DFT results

MoV2O8 [Cmm2] was studied in PBEsol, where its calculated band gap Eg equals 0.70 eV.
Al8SiCN4S2 [Amm2] (under uniaxial strain of -4.5% in the [100] direction) was studied in HSE06, where its calculated band gap Eg equals 0.00 eV.
HgCl2 [Pnma] (ε_biax = +1.5% in the (100) plane) was studied in RS-DDH, where its calculated band gap Eg equals 5.48 eV. When unstrained HgCl2 (Pnma) is measured, the band gap is 4.4 eV.
Within HSE06, Sn2AuPt9 [P4/mmm] is found to have a calculated band gap Eg of 0.00 eV.
PtCo8 [I4/mmm] (under uniaxial strain of -0.5% in the [110] direction) was studied in r²SCAN, where its calculated band gap Eg equals 0.00 eV.
Within LAK, lacunar spinel GaV4S8 [F-43m] ((001)-plane biaxial strain: +1.5%, cell clamped out of plane) is found to have a calculated band gap Eg of 0.00 eV. As measured, unstrained GaV4S8 (F-43m) has a band gap of 0.2 eV (single crystal, 300 K, extrapolation of the optical conductivity edge).
Within HSE12s+SOC, W2V5 [R-3m] (with the lattice vectors of Ta5W2) is found to have a calculated band gap Eg of 0.00 eV.
SnInAg [F-43m] was studied in r²SCAN, where its calculated band gap Eg equals 0.00 eV.
paraguanajuatite (Bi2Se3) (under uniaxial strain of -1.5% in the [1-100] direction) was studied in HSE06+D3, where its calculated band gap Eg equals 0.94 eV. When unstrained Bi2Se3 (R-3m) is measured, the band gap is 0.3 eV (298 K).
Within HSE06, Nb2La2BaO9 [I4/mmm] (under uniaxial strain of +1% in the [100] direction, other dimensions fixed) is found to have a calculated band gap Eg of 2.93 eV.
In5FeY [P4/mmm] was studied in LDA (remark: not the ground state), where its calculated band gap Eg equals 0.00 eV.
Al2ZnGeN4 [Pm] (with the lattice vectors of ZnAl2SnN4) was studied in HSE06@PBE, where its calculated band gap Eg equals 2.47 eV.
Within GFN1-xTB (tight binding), Pt2Se3 [R-3m] (ε_biax = -2% in the (0001) plane) is found to have a calculated band gap Eg of 0.00 eV.
W7Nb [P4/mmm] was studied in BEEF-vdW, where its calculated band gap Eg equals 0.00 eV.
Within MS0, SnSSe [Pmc21] is found to have a calculated band gap Eg of 1.06 eV. When SnSSe (alloy, P-3m1) is measured, the band gap is 1.59 eV (nanostructure, diffuse reflectance).
Within vdW-DF-cx, TiAs2O6F2 [P-3m1] is found to have a calculated band gap Eg of 2.34 eV.